Computed values

compound  space group  system  functional  remark  result  experimental value
Y2GeCl2  No. 166  two-dimensional structure, 1L nanosheet  vdW-DF2  -  ionization potential (IP) 4.8 eV  -
InAlPAs  P2221  -  r²SCAN0  -  calculated energy band gap 2.8 eV  -
trirutile Bi2MgO6  -  -  DFT-LDA  -  calculated largest gap near EF 1.919 eV  band gap = 1.66 eV (trirutile, powder, UV-Vis diffuse reflectance)
TaAgRb2S4(010) slab  No. 70  t_film = 10.1 Å  DFT (PBEsol)  -  calculated energy band gap 1.7 eV  -
TaV3Pt8Ni4  I222  -  r2SCAN meta-GGA  -  atomic volume 14 Å3/atom  -
PbScIO6(11-20) slab  No. 149  t_film = 10.7 Å  r2SCAN meta-GGA  -  mean nearest-neighbour distance 1.926 Å; distance between the top and bottom atomic planes of the slab 10.37 Å; shortest interatomic distance 1.767 Å  -
MnTi2F9  No. 164  Zr substitutional on Ti, with 25% zirconium  r²SCAN+rVV10  -  net spin magnetic moment per cell 12 μB; largest atomic spin magnetic moment 4.391 μB  -
Sr2B2S5  No. 1  Sb substitutional on S (site 5 of 5), 1 in every 20 substituted  DFT (PBEsol)  doubtful  calculated largest gap near EF 0.769 eV  -
BiGaZn  No. 216  neutral vacant Zn site, 24-atom cell, chemical potentials of the pure elements  mBEEF  doubtful: it includes the strain energy of another functional's geometry  defect formation energy 0.2 eV  -
CuIrTi4(110) slab  No. 123  t_film = 8.5 Å  HSE03  doubtful: it includes the strain energy of another functional's geometry  surface energy σ 2.2 J/m²  -
NbAlO4  No. 216  P substitutional on O, 1 in every 16 substituted  AM05  -  net spin magnetic moment per cell 1 μB  -
In4BaGe2  No. 136  -  PET-OMat-S (machine-learned potential)  -  ΔHf -0.2 eV atom⁻¹  -
SnTi3  No. 221  Ge substitutional on Sn, 1 in every 8 substituted  BEEF-vdW  -  energy of substitution -0.5 eV  -
AuSnAs  P3m1  (11-20) surface, 7.8 Å film  DFT (PBEsol)  -  electronic density of states near the Fermi level (within about 0.2 eV) 0.458 states/eV per atom  -
Ga4AlN3P2  C2  (100) surface, 11.5 Å film  PBEsol+D3  -  ionization potential (IP) 5.4 eV  -
Pt(311) slab  -  t_film = 9.5 Å  r2SCAN meta-GGA  -  E_vac − EF 5.6 eV  Pt (Fm-3m): work function = 5.65 eV (thermionic)